Calculated properties

hcp Ag (P63/mmc) (+4.5% shear strain between [0001] and [11-20]) was studied in HSE12s, where its theoretical VBM–CBM gap equals 0.00 eV. Experiment gives unstrained Ag (Fm-3m) a band gap of 0 eV (a metal, no gap).
SrAl2Y (Fm-3m) was studied in r2SCAN, where its theoretical VBM–CBM gap equals 0.00 eV.
Within HSE06, tetragonal Zn2SnSiN4 (I-4, #82) ((001) plane strained biaxially by -2%) is found to have a theoretical lowest direct bandgap of 2.899 eV.
Within PBEsol, Ga7N2P5 (R3m) is found to have a G_VRH of 52.23 GPa, a Young's modulus (Voigt–Reuss–Hill average) of 132.8 GPa, a stiffness matrix element C11 of 164.6 GPa, a stiffness matrix element C12 of 64.92 GPa, a stiffness matrix element C13 of 51.00 GPa and a stiffness matrix element C33 of 209.6 GPa.
Within PBEsol+D3, 3C-SiC (F-43m) is found to have a cell volume per atom of 10.4 Å^3/atom. Experimentally, it has a volume of 10.35 Å³/atom (diffraction).
Within r2SCAN+SOC, tetragonal CoPdCu2N (P4/mmm, #123) ((001) biaxial strain, ε_∥ = -4.5%, ε_⊥ = 0) (remark: doubtful) is found to have a near-Fermi-level density of states (DOS, window half-width ≈ 0.2 eV) of 0.593 states/eV per atom.
Lu4O (Pm-3m) was studied in LDA, where its near-Fermi-level density of states (DOS, window half-width ≈ 0.2 eV) equals 0.976 states/eV per atom.
Within PBEsol, orthorhombic Na2AlInH8 (Amm2, #38) is found to have an electron effective mass of 0.65 m_e.
Within rMS-RPBEl, tetragonal Ba2VO4 (I4/mmm, #139) is found to have a net magnetic moment μ of 0.14 μB per atom.
hexagonal Co6ZnGaPb4 (P6/mmm, #191) was studied in PBEsol, where its formation energy from the elements equals 0.27 eV/atom.
Within PBEsol, Cu3TaS2Te2 (Cmm2) is found to have a theoretical lowest direct bandgap of 1.628 eV.
monoclinic YRh (P21/m, #11) was studied in MACE-MPA-0 (machine-learned potential), where its highest Gamma-point phonon wavenumber of the calculated cell equals 165.8 cm⁻¹.
monoclinic PbZnSeTe (Cc, #9) was studied in PET-OMAD-S (machine-learned potential), where its cell volume per atom equals 28.2 Å^3/atom.
Within PET-OMat-S (machine-learned potential), hexagonal CoSnO2 (P63/mmc, #194) (lattice fixed to that of CrSnO2) is found to have a minimum optical phonon frequency ω_min at the Γ point (imaginary modes negative) of 23.56 cm⁻¹.
LiSr2CuO4 (P4/mmm) was studied in SevenNet-l3i5 (machine-learned potential), where its formation energy from the elements equals -1.95 eV/atom.
rhombohedral Mg2Cd3Se3Te2 (R3m, #160) (-1.2% strain applied along the [0001] axis) was studied in r2SCAN, where its cell volume per atom equals 30.3 Å^3/atom.
cubic Pt6AuMn (Fm-3m, #225) was studied in AM05 (remark: not the ground state), where its spin polarisation of the electronic states near the Fermi level equals -8.56 % and its largest on-site spin moment equals 4.034 μ_B.
tetragonal BaSiN2 (I-42d, #122) ((110) plane strained biaxially by +0.8%) was studied in SOGGA11, where its cell volume per atom equals 14.3 Å^3/atom. In experiments on unstrained BaSiN2 (Cmce), the volume is 15.09 Å³/atom (150 K, diffraction).
trigonal KHf2N3 (P-3m1, #164) was studied in PBE0-1/3, where its theoretical lowest direct bandgap equals 4.957 eV.
Within PET-OMat-S (machine-learned potential), rhombohedral Sn2SiGe2 (R3m, #160) (at p = 8 GPa) (remark: without LO-TO splitting) is found to have a highest optical phonon frequency at Γ of 398 cm⁻¹.
cubic K2SnH6 (Fm-3m, #225) was studied in mBEEF, where its cell volume per atom equals 16.4 Å^3/atom.
Within PET-OMAD-S (machine-learned potential), low quartz (silica) (remark: without LO-TO splitting) is found to have a highest optical phonon frequency at Γ of 1124 cm⁻¹. Experimentally, SiO2 (P3221) has a highest zone-centre phonon of 1157 cm⁻¹ (1.5 K, infrared reflectivity fit).
cubic HfZrW4 (F-43m, #216) was studied in r2SCAN, where its a-axis lattice constant equals 7.608 Å, its mass density equals 15.16 g/cc and its ⟨d_NN⟩ equals 2.844 Å.
trigonal Eu2O2Se (P-3m1, #164) (-3% axial strain along [11-20] at fixed cross-section) was studied in PBEsol, where its near-Fermi-level density of states (DOS, window half-width ≈ 0.2 eV) equals 1.875 states/eV per atom, its spin polarisation of the electronic states near the Fermi level equals 98.54 %, its largest on-site spin moment equals 6.111 μ_B, its E_strain equals 7.933 meV atom⁻¹ and its uniaxial stress (tension positive) equals -4.974 GPa.